Calculated properties

compound, space group, case, expt., theory, remark, result
Bi5SbTe9, Cm, -, -, PBE0@PBE, -, calculated smallest direct gap 1.205 eV
alpha-cristobalite SiO2, -, "Sb substitutional on Si (Sb(Si)), sublattice concentration 1/8", -, DFT-PBEsol, -, substitution energy 6.15 eV
W2MoS4Se2, Cm, "sheet, 2 layers", -, HSE06@PBE, -, calculated smallest direct gap 2.182 eV
ordered CsSnCl1.5Br1.5, "Amm2, no. 38", -, -, DFT (LDA), doubtful: it includes the strain energy of another functional's geometry, formation energy -1.52 eV/atom
NaGeNO, "Pca21, no. 29", -, -, DFT-PBEsol, -, lattice constant a 5.616 Å; lattice constant b 7.430 Å; lattice constant c 5.050 Å; density 3.960 g/cm³; mean distance to the nearest neighbour 1.912 Å; shortest distance between two atoms 1.751 Å
T′-phase CuLa2O4, -, -, -, DFT-PBE, -, calculated band gap 0.00 eV
rocksalt ZrN, -, "(110) surface, 9.7-Å-thick slab", -, rev-vdW-DF2, -, density of states within about 0.2 eV of the Fermi level 0.381 states/eV per atom
TiSi3O8, "P-4, no. 81", -, -, DFT-PBEsol, -, mean electronic relative permittivity 2.434; long-wavelength refractive index (mean over directions) 1.560; birefringence (extraordinary less ordinary index) 0.013
WMoO6, P21/m, "N substituting for O (site 6 of 6), 8.33% N", -, DFT (LDA), -, net spin moment of the cell 1 μB; largest spin moment on one atom 0.292 μB
SnPb2Se3, "P2/m, no. 10", "neutral Se vacancy (V(Se)) (site 4 of 4), 24-atom supercell, elemental reference states", -, rSCAN, doubtful: it includes the strain energy of another functional's geometry, formation energy 2.30 eV
ordered WS0.5SeTe0.5, "P3m1, no. 156", -, -, r2SCAN0, -, calculated widest gap near the Fermi level 1.867 eV; calculated gap between filled and empty levels 1.867 eV
cubic GaN, -, "neutral Ga vacancy (V(Ga)), supercell size: 32 atoms", "undoped GaN (cubic, F-43m): band gap = 3.23 eV (300 K)", PBE+D3(BJ), -, calculated widest gap near the Fermi level 1.120 eV; calculated gap between filled and empty levels 0.417 eV
cubic AlPt3, -, "(111) surface, 8.9-Å-thick slab", -, MEAM (force field), -, surface energy 1.77 J/m2
ordered Mg0.5Zn0.5Ag3, "P4/mmm, no. 123", "neutral Mg interstitial (Mg(i)), 32-atom supercell, elemental reference states", -, DFT-PBEsol, -, formation energy 1.38 eV
α-Si3N4, P31c, "B substituting for Si (site 2 of 2), 1 in 12", -, PBE+D3, doubtful, net spin moment of the cell 0.000 μB; largest spin moment on one atom 0.000 μB
2H-WTe2, -, "two-dimensional crystal, 1-layer", "WTe2 (1T' monolayer, Pmn21): band gap = 0.06 eV (monolayer, film, ARPES)", HSE06@PBE, -, calculated band gap 1.53 eV
A-type Lu2O3, "P-3m1, no. 164", "(0001) surface, 5.7-Å-thick slab", "bulk Lu2O3 (cubic, Ia-3): band gap = 5.8 eV", DFT-PBEsol, -, calculated band gap 3.28 eV
AlTi3NiCoRh2, "Amm2, no. 38", -, -, DFT-PBEsol, -, formation energy -0.62 eV/atom
ordered PtSe1.75Te0.25, -, "Sb substitutional on Se (Sb(Se)) (site 6 of 7) in a sheet, dopant: Sb, 14.3%", -, DFT-r2SCAN, doubtful, work function 5.43 eV
B1 ZnO, -, -, ZnO (P63mc): band gap = 3.37 eV (300 K), SCAN, -, calculated band gap 1.24 eV
Mo2SeTe3, P3m1, "neutral Mo vacancy (site 1 of 4), 36-atom cell", -, DFT (LDA), doubtful, net spin moment of the cell 0.479 μB; largest spin moment on one atom 0.064 μB
Si3GeSn2, "P1, no. 1", "neutral Sn on the Si site (Sn(Si)) (site 4 of 6), 24-atom supercell, elemental reference states", -, LAK, doubtful: it includes the strain energy of another functional's geometry, formation energy 0.31 eV
ordered Hf0.125Zr0.125Ti0.75O2, "Pmmm, no. 47", -, -, DFT-r2SCAN, -, mean distance from Zr to its 6 nearest neighbours 2.077 Å
phenacite-type Ge3N4, -, "(0001) surface, 4.6-Å-thick slab", -, DFT-PBE, -, electron affinity 5.60 eV